Simulation summary

| compound | space group | case | theory | formation enthalpy [eV/atom] | measured |
|---|---|---|---|---|---|
| ZnSn7(SCN)8F8 | Cm | - | r2SCAN+rVV10 | -0.6 | - |
| Sn8Mg8Sb15F | C2 | - | HSEsol | -0.3 | - |
| Ti3Cu4 | I4/mmm | - | DFT (r2SCAN) | -0.1 | formation enthalpy -68 kJ/mol (calorimetry) |
| Pt7MgSr2P3 | I-4m2 | - | DFT (r2SCAN) | -1.0 | - |
| V2TbK2RbO8 | P-3m1 | - | r2SCAN+rVV10 | -2.9 | - |
| InNi2Ti2 | P42/mnm | - | DFT (r2SCAN) | -0.4 | - |
| Mg5Y2Ca | Cmmm | - | DFT (r2SCAN) | -0.1 | - |
| Hf3NaN4 | C2/m | - | DFT (r2SCAN) | -1.7 | - |
| CaF2 | Fm-3m | - | DFT (r2SCAN) | -4.2 | formation enthalpy -1215 kJ/mol, or -4.198 eV/atom (298.15 K) |
| InCa3O | Pm-3m | - | DFT (r2SCAN) | -1.6 | - |
| AgCuSiTe3 | P21/m | - | r2SCAN+rVV10 | 0.1 | - |
| TiAg4S4 | I-42m | - | r2SCAN+rVV10 | -0.6 | - |
| DySCl | P21/c | - | r2SCAN+rVV10 | -2.6 | - |
| AgInGeSe4 | I-4 | - | r2SCAN+rVV10 | -0.4 | - |
| CaAs | P-62m | - | r2SCAN+rVV10 | -1.3 | - |
| Bi2Ge2S5 | P-3m1 | - | vdW-DF-cx | -0.3 | - |
| ordered BaHf0.125Zr0.875O3 | Pm-3m | - | r2SCAN0 | -3.7 | - |
| PtBi7Sb24Se48 | P1 | - | r2SCAN+rVV10 | -0.3 | - |
| MoGa2O6 | P42/mnm | - | r2SCANh | -2.0 | - |
| ZnNd2Si3 | P6/mmm | - | DFT (r2SCAN) | -0.7 | - |
| SnNi2Tb2 | P4/mbm | - | DFT (r2SCAN) | -0.6 | - |
| La4AsTe7 | P-4m2 | - | r2SCAN+rVV10 | -1.6 | - |
| cubic Ag2O | - | non-spin-polarized | r2SCAN+U | -0.2 | Ag2O (Pn-3m): formation enthalpy -31.05 kJ/mol (298.15 K) |
| Cd3PdSr4 | P4/mmm | - | r2SCAN+rVV10 | -0.4 | - |
| NiCaSiN | P4/nmm | - | DFT (r2SCAN) | -1.0 | - |
| GaBaF5 | P212121 | - | DFT (r2SCAN) | -3.5 | - |
| Fe4LaRbAs4 | P4/mmm | - | DFT (r2SCAN) | -0.6 | - |
| Ga3Zn2Y2 | Cmcm | - | DFT (r2SCAN) | -0.6 | - |
| Al3Zr3N | Fd-3m | - | hybrid DFT (HSE06) | -0.9 | - |
| LN-type SnZnO3 | - | - | hybrid DFT (HSE06) | -1.6 | - |
| Ag4SnSe5 | P21/c | - | r2SCAN+rVV10 | -0.1 | - |
| V4Ti2O9 | P-3c1 | - | r2SCAN+rVV10 | -3.0 | - |